Calculations on HfS3Se3Zr2 (P3m1) (-3% uniaxial strain along [11-20]) with PET-MAD-S 1.6+D3(BJ) (machine-learned potential) yield a V/N of 23.5 A^3/atom. With PET-OMat-S (machine-learned potential), we obtain for Hg2Mg5S6Te (R3m) a GH of 17.21 GPa, a Hill Young's modulus EH of 46.23 GPa, an elastic modulus C11 of 77.33 GPa, an elastic modulus C12 of 37.58 GPa, an elastic modulus C13 of 32.18 GPa and an elastic modulus C33 of 83.64 GPa. Calculations on HgS2Zn (P3m1) with PET-MAD-S 1.6 (machine-learned potential) yield a ΔHf of -0.59 eV/atom. Calculations on CdSnO3 (cadmium metastannate) (C2/m) (-0.8% biaxial strain in the (100) plane) with MACE-MPA-0 (machine-learned potential) yield an E_strain of 0.760 meV per atom and a half-trace of the in-plane stress tensor (compression negative) of -1.105 GPa. With PET-OMAD-S (machine-learned potential), we obtain for CsKMgS2 (P-4m2) a GH of 10.04 GPa, a Hill Young's modulus EH of 27.16 GPa, an elastic modulus C11 of 39.53 GPa, an elastic modulus C12 of 32.02 GPa, an elastic modulus C13 of 18.95 GPa and an elastic modulus C33 of 57.09 GPa. With DFT (PBE), we obtain for AsCu4P3Zn4 (P-43m) (+1.5% biaxial strain in the (001) plane) a V/N of 16.0 A^3/atom. With SevenNet-l3i5 (machine-learned potential), we obtain for O4SiTe (Cmmm) (remark: without LO-TO splitting) a highest phonon wavenumber at q = 0 (without LO–TO splitting) of 746 cm^-1. Calculations on BiSSbTe2 (R3m) with DFT-LDA (remark: without LO-TO splitting) yield a highest phonon wavenumber at q = 0 (without LO–TO splitting) of 203 cm^-1. Calculations on AlB4GaN6 (Pm) (-3% biaxial strain in the (001) plane, other dimensions held) with DFT (PBEsol) yield an E_strain of 31.80 meV per atom and a half-trace of the in-plane stress tensor (compression negative) of -23.78 GPa. Calculations on Cr3NiO8Sr (R-3m) with PBE+U yield a largest local magnetic moment (spin contribution) of 2.190 μB. With DFT (PBE), we obtain for AlCoCu2 (P-3m1) (+0.75% uniaxial strain along [0001]) a mean density of states in a window of roughly ±0.4 eV centred on EF of 0.687 states/eV per atom, a largest local magnetic moment (spin contribution) of 1.716 μB, an E_strain of 0.435 meV per atom and a σ (uniaxial, tension positive) of 1.631 GPa. Calculations on LaOS (Cmce) (+0.75% uniaxial strain along [100]) with DFT (PBEsol) yield an effective mass of electrons of 0.64 m_e. Calculations on Sn2GeSiO8 (I-4) with vdW-DF-cx yield an effective mass of electrons of 0.20 m_e. Calculations on Sr2YInSe5 (Cmc21) with DFT-LDA yield an effective mass of electrons of 0.19 m_e. With DFT (PBEsol), we obtain for Cs4ZnCl6 (Im-3m) a compression modulus of 12 GPa. With DFT (PBE), we obtain for beta-silicon nitride a ΔHf of -1.06 eV/atom. As measured, it has a formation enthalpy of -828 kJ/mol, or -1.226 eV/atom (powder, 298.15 K, fluorine combustion calorimetry). With rSCAN, we obtain for NiAs-type NbS (P63/mmc) a mean density of states in a window of roughly ±0.2 eV centred on EF of 1.047 states/eV per atom and a mean magnitude of the group velocity on the Fermi surface of 3.201 10⁵ m/s. Calculations on Li2TaNbO6 (R-3) with PBE0@PBE yield a calculated minimum direct band gap of 5.506 eV. With BKS (force field), we obtain for alpha-quartz silica (-1% biaxial strain in the (0001) plane) a lowest zone-centre optic mode frequency (negative when imaginary) of 174.5 cm^-1. Calculations on CoGeRu5Si2 (Amm2) with revPBE yield a net magnetization of 0.20 Bohr magnetons per atom. With DFT (PBEsol), we obtain for a sheet of Mo2SSe2Te (remark: doubtful) an electron affinity (EA) of 3.61 eV. Calculations on a sheet of Re2S3Se with HSE06 hybrid DFT (remark: doubtful: this k-mesh is coarse for a metal) yield a workfunction of 4.46 eV. With PBEsol+U, we obtain for monoclinic titanium monoxide a mean density of states in a window of roughly ±0.2 eV centred on EF of 0.302 states/eV per atom. Calculations on Ga7Te10 (R32) (-2% biaxial strain in the (0001) plane) with DFT (PBE) yield a calculated minimum direct band gap of 0.877 eV.